{"compound": "NbGe2Sb", "space_group": "P3m1", "method": "rev-vdW-DF2", "ΔHf [eV per atom]": 0.3}
{"compound": "Au2ZnSnSe4", "space_group": "I-42m, #121", "method": "MACE-MPA-0 (machine-learned potential)", "ΔHf [eV per atom]": -0.3}
{"compound": "Ba4ZnCdSn2", "space_group": "R-3m, #166", "method": "SevenNet-0 (machine-learned potential)", "ΔHf [eV per atom]": -0.5}
{"compound": "HfTiO4", "space_group": "R-3m, #166", "experiment": "HfTiO4 (orthorhombic alpha-PbO2 type, disordered, Pbcn): formation enthalpy -2034 kJ/mol (powder, 298 K, oxide-melt solution calorimetry with tabulated oxide enthalpies)", "method": "DFT (r2SCAN)", "ΔHf [eV per atom]": -3.4}
{"compound": "HfWSe5", "space_group": "I4mm", "method": "AM05", "ΔHf [eV per atom]": -0.1}
{"compound": "10H-SiC", "space_group": "P3m1, #156", "experiment": "SiC (cubic, beta, F-43m): formation enthalpy -65.3 kJ/mol (298.15 K)", "method": "PET-OMAD-S (machine-learned potential)", "ΔHf [eV per atom]": -0.3}
{"compound": "Ge3Si", "space_group": "R3m", "method": "PET-MAD-S 1.6 (machine-learned potential)", "ΔHf [eV per atom]": 0.0}
{"compound": "Co3Ni4Si4", "space_group": "P3m1", "method": "DFT (r2SCAN)", "remark": "doubtful: it includes the strain energy of another functional's geometry", "ΔHf [eV per atom]": -0.3}
{"compound": "beta-Sn3N4", "method": "DFT (PBE)", "remark": "doubtful: it includes the strain energy of another functional's geometry", "ΔHf [eV per atom]": 0.3}
{"compound": "CsSnBr2I", "space_group": "Amm2, #38", "method": "DFT (r2SCAN)", "ΔHf [eV per atom]": -1.4}
{"compound": "Ba3La2Bi3", "space_group": "P-4m2", "method": "DFT (PBEsol)", "remark": "doubtful: it includes the strain energy of another functional's geometry", "ΔHf [eV per atom]": -0.6}
{"compound": "GaAlSb2", "space_group": "Cm", "method": "DFT (PBE)", "remark": "doubtful: it includes the strain energy of another functional's geometry", "ΔHf [eV per atom]": -0.1}
{"compound": "Cu6GaGe", "space_group": "Pmm2, #25", "method": "PET-OMAD-S (machine-learned potential)", "ΔHf [eV per atom]": -0.1}
{"compound": "AsSbSTe2", "space_group": "R3m", "method": "PBEsol+D3(BJ)", "remark": "doubtful: it includes the strain energy of another functional's geometry", "ΔHf [eV per atom]": 0.0}
{"compound": "PtPdNi2Ge4", "space_group": "Pm, #6", "method": "PET-OMat-S (machine-learned potential)", "ΔHf [eV per atom]": -0.4}
{"compound": "WTa3N2", "space_group": "Imm2, #44", "method": "DFT (PBEsol)", "remark": "doubtful: it includes the strain energy of another functional's geometry", "ΔHf [eV per atom]": -0.8}
{"compound": "GeSi3O8", "space_group": "P3m1, #156", "method": "AM05", "ΔHf [eV per atom]": -2.3}
{"compound": "GeSi4C5", "space_group": "R3m, #160", "method": "rev-vdW-DF2", "ΔHf [eV per atom]": 0.5}
{"compound": "LaH2F", "space_group": "P6/mmm", "method": "SevenNet-l3i5+D3(BJ) (machine-learned potential)", "ΔHf [eV per atom]": -1.7}
{"compound": "macedonite (PbTiO3)", "experiment": "formation enthalpy -286.5 kcal/mol (distorted CaTiO3 type, 298 K)", "method": "DFT (r2SCAN)", "ΔHf [eV per atom]": -2.6}
{"compound": "FeSnN2", "space_group": "P3m1, #156", "method": "WC", "remark": "doubtful: it includes the strain energy of another functional's geometry", "ΔHf [eV per atom]": 0.3}
{"compound": "LaFe3B", "space_group": "Imma, #74", "method": "DFT (PBE)", "ΔHf [eV per atom]": -0.1}
{"compound": "HfCrCSi", "space_group": "R3m, #160", "method": "PET-OMat-S (machine-learned potential)", "ΔHf [eV per atom]": -0.3}
{"compound": "anti-CdI2-type Ta2C", "experiment": "formation enthalpy -210 kJ/mol (298.15 K)", "method": "PW91", "ΔHf [eV per atom]": -0.6}